formula & symmetry & system & functional & remark & result & experiment \\
\hline
Fe2PdNi9 & P4/mmm, #123 & Pt replacing Ni (Pt_Ni) (site 3 of 4), sublattice concentration 1/36 & PBEsol & - & lattice constant a 3.540 Å; unit-cell parameter c 10.56 Å; average distance from the dopant site to its 12 nearest neighbors 2.530 Å; lattice volume change on a per-atom basis 1.048 % & - \\
Al4N3P & P3m1 & Te substituting for P, 1 in 4 & r²SCAN & - & lattice constant a 3.239 Å; unit-cell parameter c 11.09 Å; average distance from the dopant site to its 4 nearest neighbors 2.605 Å; lattice volume change on a per-atom basis 1.239 % & - \\
FeSi2 & P4/mmm, #123 & Ge replacing Si (Ge_Si), sublattice concentration 1/16 & PBEsol & - & lattice constant a 2.684 Å; unit-cell parameter c 5.120 Å; average distance from the dopant site to its 5 nearest neighbors 2.401 Å; lattice volume change on a per-atom basis 0.852 % & - \\
Ba2MgF6 & P-3m1, #164 & - & HSE06 & - & lattice constant a 5.777 Å; unit-cell parameter c 4.500 Å; crystal density 5.273 g/cm³; avg. NN distance rNN 2.164 Å; smallest interatomic separation 1.988 Å & - \\
Ge2Si7C & Imm2, #44 & - & r²SCAN & - & lattice constant a 3.715 Å; lattice constant b 3.753 Å; unit-cell parameter c 26.53 Å & - \\
YCo3Ga2 & P6/mmm, #191 & - & PBEsol & - & lattice constant a 8.846 Å; unit-cell parameter c 3.777 Å & a = 8.819, c = 4.056 Å (diffraction) \\
monoclinic AlNbO4 & C2/m & Mn substituting for Al, 1 in 6 & HSE06 & - & lattice constant a 12.26 Å; lattice constant b 3.764 Å; unit-cell parameter c 6.469 Å; average distance from the dopant site to its 6 nearest neighbors 1.992 Å; lattice volume change on a per-atom basis 1.358 % & - \\
ordered Mg0.5Zn1.5Y & P-3m1, #164 & Sr replacing Y (Sr_Y) (site 3 of 3), sublattice concentration 1/12 & r²SCAN & - & lattice constant a 4.898 Å; unit-cell parameter c 12.14 Å; average distance from the dopant site to its 14 nearest neighbors 3.297 Å; lattice volume change on a per-atom basis 1.375 % & - \\
TiRhAl5 & P4/mmm, #123 & - & r²SCAN & - & lattice constant a 4.120 Å; unit-cell parameter c 6.587 Å & - \\
Y6ZrO12 & R-3, #148 & - & r²SCAN & - & lattice constant a 9.885 Å; unit-cell parameter c 9.297 Å & - \\
CuBi & - & Sb replacing Bi (Sb_Bi) (11-fold site) in a sheet, sublattice concentration 1/16 & r²SCAN & - & lattice constant a 4.240 Å; lattice constant b 5.112 Å; thickness t measured between outermost atomic centres 4.988 Å; average distance from the dopant site to its 11 nearest neighbors 3.102 Å; areal strain based on area per atom -0.328 % & - \\
Pt2NiGa & P4/mmm & Al substituting for Ga, 1 in 8 & PBEsol & - & lattice constant a 3.868 Å; unit-cell parameter c 3.613 Å; average distance from the dopant site to its 12 nearest neighbors 2.667 Å; lattice volume change on a per-atom basis -0.074 % & - \\
Zr5P2Se4 & C2/m, #12 & Sc replacing Zr (Sc_Zr) (site 1 of 3), sublattice concentration 1/15 & r²SCAN+D3(BJ) & - & lattice constant a 6.395 Å; lattice constant b 3.692 Å; unit-cell parameter c 19.39 Å; average distance from the dopant site to its 6 nearest neighbors 2.726 Å; lattice volume change on a per-atom basis 0.089 % & - \\
Sc2Co6B & Fm-3m, #225 & - & PBEsol & - & lattice constant a 7.395 Å & - \\
stibnite Sb2S3 & Pnma & Cu substituting for Sb (5-fold site), 1 in 16 & r²SCAN+rVV10 & - & lattice constant a 11.48 Å; lattice constant b 3.806 Å; unit-cell parameter c 11.18 Å; average distance from the dopant site to its 5 nearest neighbors 2.400 Å; lattice volume change on a per-atom basis -1.023 % & - \\
Co5NiSe8 & I-4m2 & - & r²SCAN & - & lattice constant a 6.936 Å; unit-cell parameter c 9.809 Å & - \\
AgFeZr2F11 & C2/m & - & r²SCAN & - & lattice constant a 9.302 Å; lattice constant b 6.897 Å; unit-cell parameter c 7.805 Å & - \\
MgSnC2O6 & R-3 & Ge substituting for C, 1 in 14 & r²SCAN & - & lattice constant a 4.910 Å; unit-cell parameter c 16.76 Å; average distance from the dopant site to its 3 nearest neighbors 1.798 Å; lattice volume change on a per-atom basis 2.210 % & - \\
MnAu2Al & P4/mmm & Ni substituting for Mn, 1 in 8 & r²SCAN & not the ground state & lattice constant a 4.412 Å; unit-cell parameter c 3.298 Å; average distance from the dopant site to its 12 nearest neighbors 2.837 Å; lattice volume change on a per-atom basis -1.158 % & - \\
InSbSSe2 & - & two-dimensional (2D) nanosheet & r²SCAN & - & lattice constant a 3.968 Å; thickness t measured between outermost atomic centres 6.374 Å & - \\
HfTi4NbN6 & Pm & Pb substituting for Ti (site 4 of 4), 1 in 8 & r²SCAN & - & lattice constant a 5.419 Å; lattice constant b 3.148 Å; unit-cell parameter c 7.539 Å; average distance from the dopant site to its 6 nearest neighbors 2.389 Å; lattice volume change on a per-atom basis 6.242 % & - \\
Cu2SiSe3 & Cmc21, #36 & Bi replacing Si (Bi_Si), sublattice concentration 1/6 & r²SCAN & - & lattice constant a 11.61 Å; lattice constant b 6.731 Å; unit-cell parameter c 6.547 Å; average distance from the dopant site to its 4 nearest neighbors 2.756 Å; lattice volume change on a per-atom basis 3.032 % & - \\
full-Heusler Co2MnGa & - & Bi replacing Co (Bi_Co), sublattice concentration 1/16 & r²SCAN & - & lattice constant a 5.801 Å; average distance from the dopant site to its 8 nearest neighbors 2.719 Å; lattice volume change on a per-atom basis 6.667 % & - \\
CoNi4Cu & P4/mmm, #123 & - & PBEsol & - & lattice constant a 2.452 Å; unit-cell parameter c 10.49 Å; crystal density 9.407 g/cm³; avg. NN distance rNN 2.447 Å; smallest interatomic separation 2.445 Å & - \\
Sn5Se6 & C2/m & In substituting for Sn (site 3 of 3), 20% In & r²SCAN & - & lattice constant a 7.193 Å; lattice constant b 12.47 Å; unit-cell parameter c 7.162 Å; average distance from the dopant site to its 6 nearest neighbors 2.822 Å; lattice volume change on a per-atom basis -0.481 % & - \\
TaPt2S3Se3 & P3m1, #156 & - & r²SCAN+D3(BJ) & - & lattice constant a 3.564 Å; unit-cell parameter c 16.83 Å & - \\
LaPd8Cu4 & C2/m, #12 & Cd replacing Pd (Cd_Pd) (12-fold site), sublattice concentration 1/16 & r²SCAN & - & lattice constant a 10.24 Å; lattice constant b 8.894 Å; unit-cell parameter c 5.046 Å; average distance from the dopant site to its 12 nearest neighbors 2.821 Å; lattice volume change on a per-atom basis 1.118 % & - \\
AgCuIn2Se4 & I-42m & Sb substituting for Se, 1 in 16 & r²SCAN & - & lattice constant a 5.949 Å; unit-cell parameter c 11.98 Å; average distance from the dopant site to its 4 nearest neighbors 2.684 Å; lattice volume change on a per-atom basis 1.065 % & - \\
ordered Sn0.2Ge0.8S0.6Te0.4 & R3m, #160 & - & PBEsol & - & lattice constant a 3.985 Å; unit-cell parameter c 49.90 Å; crystal density 5.521 g/cm³; avg. NN distance rNN 2.709 Å; smallest interatomic separation 2.600 Å & - \\
La3CuSiS7 & P63, #173 & O replacing S (O_S) (site 2 of 3), sublattice concentration 1/14 & r²SCAN & - & lattice constant a 10.19 Å; unit-cell parameter c 5.958 Å; average distance from the dopant site to its nearest neighbor 1.990 Å; lattice volume change on a per-atom basis -2.161 % & - \\
MgPd2Au5 & Pbam, #55 & - & r²SCAN & - & lattice constant a 5.740 Å; lattice constant b 11.48 Å; unit-cell parameter c 4.048 Å & - \\
MgZrN2 & Pnma, #62 & Al replacing Mg (Al_Mg), sublattice concentration 1/8 & r²SCAN & - & lattice constant a 6.391 Å; lattice constant b 4.482 Å; unit-cell parameter c 7.311 Å; average distance from the dopant site to its 5 nearest neighbors 2.053 Å; lattice volume change on a per-atom basis -1.445 % & - \\